Q: What does PBEsol give for wurtzite AlSb (space group P6₃mc) (remark: without LO-TO splitting)?
A: The top zone-centre optical mode is 319 cm⁻¹.
In experiments on AlSb (F-43m), the highest zone-centre phonon is 319 cm⁻¹ (infrared reststrahlen reflectivity).

Q: What does LDA give for Se1 Sn1 Te1 (space group P-3m1) (-1.5% biaxial strain in the (0001) plane) (remark: doubtful: it relaxed to a cell whose proportions differ from the given one's by over 8%; without LO-TO splitting)?
A: The top zone-centre optical mode is 224 cm⁻¹.